First-principles data

Formula; Space group; Case; Functional; Theoretical direct gap E_g,dir [eV]; experiment
Al3PAs2; P3m1; at 1 GPa; GW (G0W0 from LDA); 2.655; -
wurtzite GaSb; P63mc; -; HSE06 hybrid DFT; 0.251; GaSb (P63mc): band gap 0.84 eV (nanostructure, monochromated valence EELS onset)